Computed values

DFT-PBE gives ordered Sc<sub>0.5</sub>In<sub>0.5</sub>N [R-3m, #166] an elastic Debye temperature of 599.0 K. DFT (LDA) gives CoMnPdPt [P4mm, #99] (remark: doubtful: it includes the strain energy of another functional's geometry) a formation energy of 0.13 eV per atom. PBE0@PBE gives Cd<sub>3</sub>SeTe<sub>2</sub> [P6<sub>3</sub>mc, #186] a calculated band gap of 1.60 eV. DFT-PBEsol gives ilmenite-type MnNiO<sub>3</sub> (+1.6% biaxial (0001) strain at constant perpendicular cell length) a net magnetic moment of 0.20 μB per atom. As measured, unstrained MnNiO3 (ilmenite, R-3) has a saturation moment per atom of 0.14 μB (approximate, per formula unit). DFT-PBE predicts that Al<sub>2</sub>Pt [I4/mcm, #140] has a volume of 16.4 Å³ per atom. As measured, Al2Pt (Fm-3m) has a volume of 17.20 Å³/atom (diffraction). optB86b-vdW predicts that C<sub>6</sub>GeSi<sub>5</sub> [P3m1, #156] has a mean electron effective mass of 0.45 electron masses. DFT-PBEsol predicts that AlGaInScSe<sub>6</sub> [R3, #146] has a mean electron effective mass of 0.28 electron masses. DFT-PBE predicts that HgMg<sub>2</sub>Pt<sub>2</sub>Si<sub>2</sub>Tl [P3m1, #156] (+2.4% biaxial (0001) strain at constant perpendicular cell length) has a density of states within about 0.4 eV of the Fermi level of 0.304 states/eV per atom and a mean in-plane stress, positive in tension of 3.709 GPa. rSCAN gives AsB<sub>2</sub>N [R3m, #160] a density of states within about 0.2 eV of the Fermi level of 0.022 states/eV per atom. PBE+D3(BJ) gives trigonal Bi<sub>2</sub>Pt [P31m, #157] a volume of 25.3 Å³ per atom. Experiment gives Bi2Pt (Pa-3) a volume of 25.09 Å³/atom (diffraction). DFT-PBE gives BrNTi<sub>2</sub> [P-6m2, #187] (ε<sub>biax</sub> = +2% in the (0001) plane) (remark: without LO-TO splitting) a highest zone-center phonon frequency of 365 cm⁻¹. DFT-PBEsol predicts that PbSiSn<sub>2</sub> [P-4m2, #115] (keeping the Sn<sub>2</sub>GeSi lattice) (remark: without LO-TO splitting) has a highest zone-center phonon frequency of 369 cm⁻¹. DFT-PBEsol predicts that Al<sub>2</sub>CuRu [Amm2, #38] (-3% biaxial (001) strain at constant perpendicular cell length) (remark: doubtful) has an energy relative to the unstrained cell of 30.88 meV/atom. DFT (LDA) gives a nanosheet of BiBrInP (biaxial in-plane strain ε = +1%) (remark: without LO-TO splitting) a highest zone-center phonon frequency of 255 cm⁻¹. DFT-PBEsol predicts that Cd<sub>2</sub>S<sub>3</sub>SeZn<sub>2</sub> [P3m1, #156] (ε<sub>biax</sub> = +3% in the (0001) plane) has an energy relative to the unstrained cell of 11.94 meV/atom and a mean in-plane stress, positive in tension of 2.880 GPa. PBE+rVV10L predicts that Cl<sub>2</sub>InN<sub>2</sub>V [Cm, #8] has a calculated smallest direct gap of 1.452 eV. PW91 predicts that AlIn<sub>5</sub>Pd<sub>3</sub> [P3m1, #156] has a density of states within about 0.2 eV of the Fermi level of 0.362 states/eV per atom. DFT-PBEsol gives CHf<sub>2</sub>NZr [R3m, #160] (ε<sub>biax</sub> = -1.5% in the (0001) plane) a density of states within about 0.2 eV of the Fermi level of 0.687 states/eV per atom, an energy relative to the unstrained cell of 7.223 meV/atom and a mean in-plane stress, positive in tension of -5.570 GPa. optB86b-vdW gives CsCl-type AgLi [Pm-3m, #221] (remark: without LO-TO splitting) a highest zone-center phonon frequency of 328 cm⁻¹. SevenNet-l3i5+D3(BJ) (machine-learned potential) predicts that Y2HfTiO7 [Cm] (-1% biaxial strain in the (010) plane) has a volume of 15.5 Å³ per atom. DFT-PBEsol predicts that a sheet of Hf2ZrS4Se2 has an ionization potential of 5.95 eV. SevenNet-0 (machine-learned potential) gives Si<sub>4</sub>TiW<sub>2</sub>Zr [Pmm2, #25] a volume of 15.8 Å³ per atom. PBE+U gives GdN<sub>7</sub>Si<sub>4</sub>Sr [P6<sub>3</sub>mc, #186] a volume of 12.3 Å³ per atom. DFT-PBEsol predicts that Fe<sub>6</sub>NiPt [P4/mmm, #123] (ε<sub>biax</sub> = +1% in the (001) plane) has a volume of 11.8 Å³ per atom. DFT (LDA) predicts that Hg3S2Se [P3m1] (on the lattice of Cd3S2Se) has a lowest optical phonon at the zone centre (negative if imaginary) of 15.43 cm⁻¹. DFT-PBE gives CdMgSSe [R3m, #160] a formation energy of -0.88 eV per atom. DFT (r2SCAN) gives AlSb [P4/mmm] a density of 4.841 g/cm³, a mean distance to the nearest neighbour of 2.717 Å, a lattice constant a of 2.967 Å and a mean distance from the Al site to its 6 nearest neighbours of 2.884 Å. In experiments on AlSb (cubic, F-43m), the density is 4.26 g/cm³ (298 K). DFT-PBE predicts that B2 AlIr [Pm-3m] has a volume of 13.7 Å³ per atom. LAK predicts that CsKNO8Br [I-4m2] (remark: doubtful: the average over energy may be far from the value at the Fermi level itself, and can even change the other way) has a density of states within about 0.4 eV of the Fermi level of 0.634 states/eV per atom. PBEsol+U predicts that SiTiY [P4/nmm, #129] has a volume of 20.0 Å³ per atom. DFT (LDA) predicts that B3N2As [P-6m2] (remark: doubtful: the gap is so narrow that the bands may be crossed or inverted) has a calculated smallest direct gap of 0.081 eV. DFT-PBEsol gives AlAs<sub>2</sub>Ga<sub>2</sub>P [I-4m2, #119] ([100] axis strained uniaxially by -0.75%) a calculated band gap of 1.25 eV.